Simulation summary

PET-OMat-S (machine-learned potential) gives Ti4CN3 (#123) a bulk modulus B of 264 GPa.
DFT (PBE) predicts that GaIn2Te3 (#164) has a bulk modulus B of 39 GPa.
DFT (PBE) gives Sc2BiO4Br (P4/mmm) a bulk modulus B of 93 GPa.
r2SCAN meta-GGA predicts that ordered In0.75Ga0.25As0.5Sb0.5 (#42) has a bulk modulus B of 52 GPa.
SevenNet-l3i5 (machine-learned potential) gives MnCoSb4 (P2/m) a bulk modulus B of 58 GPa.
DFT (PBE) gives Sb3As5 (#160) a bulk modulus B of 38 GPa.
PET-OMAD-S (machine-learned potential) predicts that Zn2HgSe3 (#44) has a bulk modulus B of 58 GPa.
PET-OMAD-S (machine-learned potential) gives Nb8C5N (#65) a bulk modulus B of 246 GPa.
SevenNet-0+D3(BJ) (machine-learned potential) predicts that Ti4SnZrHf2O16 (#5) (remark: doubtful: it relaxed to a cell whose proportions differ from the given one's by over 8%) has a bulk modulus B of 202 GPa.
Measurements on Ge4TeSe3 (alloy, P63mc) find a bulk modulus of 20 GPa (synchrotron powder XRD in a diamond anvil cell). r2SCAN meta-GGA gives Ge4TeSe3 (R3m) (remark: doubtful: it relaxed to a cell whose proportions differ from the given one's by over 8%) a bulk modulus B of 33 GPa.
DFT (PBE) predicts that Ga4AsP3 (P-43m) has a bulk modulus B of 72 GPa.
PET-OMat-S (machine-learned potential) gives ordered Zn0.5Cd0.5S0.25Se0.25Te0.5 (#6) a bulk modulus B of 44 GPa.
PET-OMAD-S (machine-learned potential) predicts that Al3PN2 (#36) has a bulk modulus B of 148 GPa.
DFT (PBEsol) gives W2P3N (#8) a bulk modulus B of 196 GPa.
PET-MAD-S 1.6+D3(BJ) (machine-learned potential) predicts that ordered Ga0.5Al0.5Te (#156) has a bulk modulus B of 25 GPa.
MACE-MPA-0 (machine-learned potential) predicts that Hf3As2S3 (#189) has a bulk modulus B of 88 GPa.